DFT results

We ran DFT-PBE on Zr2Fe3Ge (space group P6_3/mmc) (FM state) and found that its net magnetization is 0.7 μB per atom. When Pb2Si3CGe4 (space group R3m) is calculated with r2SCAN+rVV10, the electronic DOS in a window of about ±0.2 eV centered on the Fermi energy is 0.208 states/eV per atom. We ran DFT-r2SCAN on hexagonal tungsten carbide and found that its electronic DOS in a window of about ±0.2 eV centered on the Fermi energy is 0.129 states/eV per atom, its G_VRH is 296.9 GPa, its VRH Young's modulus is 715.3 GPa, its elastic tensor component C11 is 736.8 GPa, its elastic tensor component C12 is 241.2 GPa and its elastic tensor component C13 is 174.9 GPa. In the lab, WC (P-6m2) shows a shear modulus of 270 GPa (ceramic, typical value), a Young's modulus of 710 GPa, a C11 of 720 GPa (single crystal, ultrasonic pulse-echo), a C12 of 254 GPa (single crystal) and a C13 of 267 GPa (single crystal). We ran DFT-r2SCAN on Ge3Sb2S3Te3 (space group Cm) (biaxial ε_∥ = -0.75%, (100) plane) and found that its lattice constant a is 13.05 Å, its lattice parameter b is 5.845 Å, its unit-cell parameter c is 8.835 Å, its D_calc is 5.044 g cm⁻³, its mean nearest-neighbour (NN) spacing is 2.561 Å and its distance from tellurium to the closest atom in its first coordination shell is 2.727 Å. When silver (space group R-3m) is calculated with PET-MAD-S 1.6 (machine-learned potential), the mean atomic volume is 17 Å3/atom. In the lab, Ag (Fm-3m) shows a volume of 17.06 Å³/atom (diffraction). When NiCrO4 (space group Cmcm) (-0.5% uniaxial strain along [100]) is calculated with DFT-r2SCAN, the maximum spin magnetic moment on a single atom is 1.584 μ_B, the ΔE vs. the undeformed cell is 0.182 meV per atom and the uniaxial stress (tension positive) is -0.947 GPa. We ran HSE06@PBE on ZrGeSiO6 (space group P2) and found that its calculated direct band gap is 6.276 eV. We ran DFT-PBE on TaReMo2P4 (space group Pmm2) (biaxial ε_∥ = +2%, (001) plane) and found that its lattice constant a is 3.262 Å, its lattice parameter b is 3.320 Å, its unit-cell parameter c is 11.16 Å, its D_calc is 9.387 g cm⁻³, its mean nearest-neighbour (NN) spacing is 2.481 Å and its distance from phosphorus to the closest atom in its first coordination shell is 2.468 Å. When MgCd2Zn2O5 (space group R3m) is calculated with MACE-MPA-0 (machine-learned potential), the mean atomic volume is 14 Å3/atom. When Ge2N2O (space group Cmc2_1) is calculated with DFT-r2SCAN, the conduction-band effective mass is 0.31 m_0. We ran DFT-PBEsol on HfSnPt2S8 (space group C2/m) (constrained to the TiSnPt2S8 lattice) (remark: doubtful) and found that its hole conductivity effective mass (directional harmonic mean) is 0.714 m_0. When 3R-niobium diselenide (biaxial ε_∥ = -1.5%, (0001) plane) is calculated with GFN1-xTB (tight binding), the mean atomic volume is 17 Å3/atom. In the lab, unstrained NbSe2 (R3m) shows a volume of 21.62 Å³/atom (diffraction). We ran DFT-PBE on Hf2CN (space group C2/m) (-1% uniaxial strain along [100]) and found that its electronic DOS in a window of about ±0.4 eV centered on the Fermi energy is 0.199 states/eV per atom. We ran PBE+D3(BJ) on CdI2-type hafnium diselenide and found that its mean atomic volume is 24 Å3/atom. When rock-salt hafnium nitride (biaxial ε_∥ = -3%, (001) plane) is calculated with SCAN, the electronic DOS in a window of about ±0.2 eV centered on the Fermi energy is 0.275 states/eV per atom, the Fermi velocity averaged over the Fermi surface is 11.55 10⁵ m/s, the ΔE vs. the undeformed cell is 49.35 meV per atom and the average of the two in-plane principal stresses (tension taken as positive) is -25.39 GPa. We ran DFT-PBE on Nd3PrFe8P8 (space group P4/mmm) (remark: 4f levels left out) and found that its calculated lowest unoccupied minus highest occupied band energy on the Brillouin-zone sampling grid (can exceed the band gap, 0 if smaller than 0.1 eV) is 0.00 eV. When ordered Hf0.5Ti0.5O2 (space group C2/m) is calculated with HSEsol, the calculated band-gap energy is 4.3 eV. In the lab, Hf0.5Ti0.5O2 (orthorhombic, Pbcn) shows an optical gap of 3.42 eV (film, as deposited, indirect allowed transition, XPS Hf:Ti 0.48:0.52, optical absorption). When Mo2VN3 (space group Cmc2_1) is calculated with DFT-PBEsol, the D_calc is 8.426 g cm⁻³, the mean nearest-neighbour (NN) spacing is 2.089 Å, the lattice constant a is 2.800 Å, the lattice parameter b is 14.55 Å, the unit-cell parameter c is 5.510 Å and the average distance from the V site to its 6 nearest neighbors is 2.086 Å. When InAlO3 (space group P63/mmc) (-2% biaxial strain in the (0001) plane) is calculated with MACE-MPA-0 (machine-learned potential), the ΔE vs. the undeformed cell is 9.343 meV per atom and the average of the two in-plane principal stresses (tension taken as positive) is -6.910 GPa. We ran DFT-r2SCAN on yttrium orthoaluminate (space group R32) and found that its mean atomic volume is 11 Å3/atom. Experimentally, YAlO3 (P63/mmc) has a volume of 12.34 Å³/atom (diffraction). When rhombohedral cesium germanium chloride (under uniaxial strain of -0.75% in the [1-100] direction) is calculated with SevenNet-l3i5 (machine-learned potential), the mean atomic volume is 35 Å3/atom. We ran MACE-MPA-0 (machine-learned potential) on HfZrTi2Se8 (space group Pmm2) and found that its lowest optical-branch frequency at the BZ center (negative for an imaginary mode) is -40.72 cm⁻¹. When LaAu (space group Cmcm) (biaxial ε_∥ = -0.5%, (001) plane) is calculated with PET-OMat-S (machine-learned potential), the lowest optical-branch frequency at the BZ center (negative for an imaginary mode) is 57.90 cm⁻¹. We ran DFT-PBEsol on Fe2O3 (space group R-3c) (+1.5% biaxial strain in the (10-10) plane) and found that its electronic DOS in a window of about ±0.2 eV centered on the Fermi energy is 0.705 states/eV per atom, its maximum spin magnetic moment on a single atom is 0.942 μ_B, its ΔE vs. the undeformed cell is 1.589 meV per atom and its average of the two in-plane principal stresses (tension taken as positive) is 4.349 GPa. In the lab, unstrained Fe2O3 (hematite, R-3c) shows an ordered moment of 4.9 μB (for Fe, bulk).